DFT results

r²SCAN+rVV10 gives tetragonal Sr2Au3Ga8 in I4/mmm a largest principal plasma frequency of 6.13 eV and a ħω_p,max − ħω_p,min of 2.81 eV.

BEEF-vdW against the same structure predicts that tetragonal CaBeGe in P4/nmm (compare: structure) has a ΔE(BEEF-vdW) vs. the trial's reported lower-lying structure of 48 meV/atom.

an independent-particle absorption spectrum (r²SCAN, shifted to HSE06's gap) gives 3R-copper indium oxide an IPA optical dielectric constant of 4.29, a long-wavelength birefringence in the independent-particle approximation of 0.157, a long-wavelength refractive index (IPA) of 2.07, a spread of the absorption onset energy E_onset between polarisations of 0.31 eV and a calculated absorption onset offset E_onset − E_g of 1.39 eV.

r²SCAN+rVV10 predicts that orthorhombic chromium sulfide bromide in Pmmn (remark: the magnetic order is undecided) has a maximum atomic magnetic moment μ_max of 2.78 μ_B, a magnetization of 0.52 T and a min(E_non-FM) − E_FM of 0.0 meV per magnetic atom. In experiments on it, the ordered moment is 3.09 μB (orthorhombic FeOCl-type, for Cr, 1.8 K, neutron powder diffraction) and the saturation moment per atom is 0.9167 μB (orthorhombic layered van der Waals, single crystal, in a saturating field, magnetization).

a calculation of effective masses (r²SCAN on HSE06+D3's structure, without spin-orbit coupling) gives rhombohedral Sn2TeI2 in R-3m a lowest hole effective mass in any crystal direction of 0.19 m0, an effective hole mass m_h* along the direction of largest mass of 0.56 m0, a hole density-of-states effective mass of 0.26 m0, an energy separation to the next band at the valence band maximum of 1.85 eV and a closest approach in energy of the top valence band to the next lower band around the VBM of 1.52 eV.

r2SCAN predicts that orthorhombic Ga3S4 in Pnnm has a r2SCAN electronic dielectric constant of 5.68.

r2SCAN gives tetragonal Mg2Pd5ZnB2 in P4/mbm a cell volume per atom of 13 Å³/atom.

r²SCAN+rVV10 predicts that triclinic K3SrB5O10 in P-1 has a frequency of the lowest Γ-point optical mode of 44 1/cm and an ω_max(Γ) with LO–TO splitting of 1508 1/cm.